Y$_{3}$ONS$_{2}$ in C2/m, no. 12
functional: DFT-r2SCAN
density ρ: 4.41 g cm⁻³
E$_{hull}$ (compound itself excluded from the hull): 7 meV atom⁻¹
cohesion energy: 6.39 eV/atom

silver tin selenide AgSn$_{2}$Se$_{3}$ in P$\bar{3}$m1, no. 164
functional: r²SCAN+rVV10
density ρ: 6.70 g cm⁻³
E$_{hull}$ (compound itself excluded from the hull): 35 meV atom⁻¹
cohesion energy: 3.40 eV/atom
density of states at the Fermi level: 0.48 per eV per atom

zinc blende magnesium selenide, (110)-oriented surface
functional: r²SCAN+rVV10
IP: 6.47 eV

intermetallic Ho$_{4}$PtCu$_{3}$ in Im$\bar{3}$m, no. 229
functional: r²SCAN, with independent particles
optical constant k of the film at 248 nm: 2.15
index of refraction of the film at 248 nm: 2.32

scandium titanium nitride ScTi$_{2}$N$_{3}$ in P$\bar{3}$m1, no. 164
functional: phonons alone in r²SCAN, at 300 K
electron MFP at room temperature (r²SCAN, incl. SOC correction if any): 4.8 nm
resistivity due to phonon scattering at room temperature, calculated with the r2SCAN functional and any correction for spin-orbit interaction: 27.20 uOhm cm

NH4Br in P-43m
functional: optB86b-vdW
magnetization M: 0.00 Bohr magnetons per atom

calcium bismuth telluride CaBi$_{2}$Te$_{4}$ in R$\bar{3}$m, no. 166
functional: HSEsol
magnetization M: 0.00 Bohr magnetons per atom

barium iridium oxide Ba$_{3}$IrO$_{6}$ in C2/m, no. 12
functional: DFT-r2SCAN
mean atomic volume: 16.8 A^3/atom

Li11TiAs5 in Cm
functional: DFT-HSE06
calculated lowest direct bandgap: 1.40 eV
calculated band gap including spin-orbit coupling: 1.07 eV

orthorhombic perovskite calcium titanate
functional: r²SCAN with independent particles and HSE06's gap
Abbe number: 18.9
spread of the absorption onset energy E$_{onset}$ between polarisations: 0.01 eV
high-frequency dielectric constant ε$_{∞}$ in the independent-particle approximation: 4.98
photovoltaic efficiency limit for an absorber thickness of 500 nm: 0.0 %
α at λ = 589 nm: 0.00 per μm
experiment: electronic permittivity = 5.7 (single crystal, infrared reflectivity fit)

Al$_{5}$As$_{3}$Se$_{3}$ in Pmm2, no. 25
functional: full matrix elements in PBEsol, on HSE06's bands
hole mobility μ$_{h}$ (full matrix elements): 9 cm²/Vs

Hf4N5 in I4/m
functional: DFT-r2SCAN
mean atomic volume: 12.6 A^3/atom

bismuth titanium ruthenium oxide BiTiRuO$_{6}$ in P312, no. 149
functional: DFT-r2SCAN
density ρ: 6.63 g cm⁻³
E$_{hull}$ (compound itself excluded from the hull): -3 meV atom⁻¹
cohesion energy: 5.27 eV/atom

ordered Mg$_{0.75}$Zn$_{0.25}$Te in I$\bar{4}$2m, no. 121
functional: r²SCAN+rVV10
density ρ: 4.20 g cm⁻³
E$_{hull}$ (compound itself excluded from the hull): 13 meV atom⁻¹
cohesion energy: 3.04 eV/atom

UHfNb2C4 in R3m
functional: r²SCAN, from the optical spectrum
Drude plasma frequency: 3.91 eV

Mg$_{2}$ZnSeS$_{2}$ in Cmc2$_{1}$, no. 36
functional: r²SCAN+rVV10
bulk modulus B$_{0}$: 63 GPa